At the r²SCAN, from the Fermi surface level, V3C (No. 182) shows a mean plasma frequency of 3.06 eV. At the HSE06 hybrid DFT level, SrMg2As2 (P-3m1) shows a calculated bandgap energy of 1.95 eV. According to r²SCANh, GaAsO4 (No. 20) (remark: without LO-TO splitting) has a highest-frequency Γ mode without LO–TO splitting of 981 cm-1. According to PBE0, CsCl-type AgF has a magnetization M of 0.00 μB/atom. At the r2SCAN meta-GGA level, low-temperature GeS2 (No. 43) shows a high-frequency dielectric constant of 4.84. At the BSE on r²SCAN level, SnGeO4 (No. 13) shows an oxygen K-edge XANES linear dichroic signal of 1.61 Mb and a BSE core-exciton binding energy of the first O K-edge peak of -1.7 eV. At the G0W0 with spin-orbit coupling level, Sr3InP3 (No. 62) shows a calculated bandgap energy of 1.73 eV. According to r2SCAN meta-GGA, Zr3O (No. 167) has an atomic volume of 18.0 A^3/atom. In the lab, Zr3O (R-3c) shows a volume of 17.83 Å³/atom (diffraction). According to r²SCAN+rVV10, CdIn4As4Se (Cm) has an E_f of -0.42 eV/atom. According to r²SCAN+rVV10, with independent particles, Ga4Bi3As (No. 215) has an imaginary part of the film's refractive index at 193 nm of 2.23 and a refractive index n of the film at 193 nm of 0.85. According to r2SCAN meta-GGA, TlPd2S3 (P-3m1) has a compression modulus of 34 GPa. At the r²SCAN with independent particles and HSE06's gap level, TlAc3O6 (No. 36) shows a V_d of 16.8, a polarization anisotropy of the absorption onset of 0.25 eV, an ion-clamped dielectric constant within the independent-particle approximation (IPA) of 4.18, a photovoltaic efficiency limit for an absorber thickness of 500 nm of 3.0 % and an abs. coeff. (589 nm) of 0.00 per μm. According to r²SCAN+rVV10, Ca3Se2S (Cc) has an E_f of -2.03 eV/atom. At the r2SCAN meta-GGA level, PrPd4Ag (No. 123) (remark: 4f moments left out) shows a magnetization M of 0.00 μB/atom. At the r2SCAN meta-GGA level, Mg4TiN4 (P-1) shows a G-modulus of 76 GPa and a Young's modulus E of 190 GPa. At the r²SCAN+rVV10 level, CoAl6Ge2 (P-62m) shows a spin polarization of the current (negative for minority spin) of 0.00 %, an rms Fermi velocity of 9.30 10⁵ m/s, a minimum plasma frequency over all directions of 3.80 eV, a ρλ product of 19.3 10⁻¹⁶ Ω m², a ρλ along the best axis of 11.1 10⁻¹⁶ Ω m² and a ρ × λ (worst-case axis) of 30.5 10⁻¹⁶ Ω m².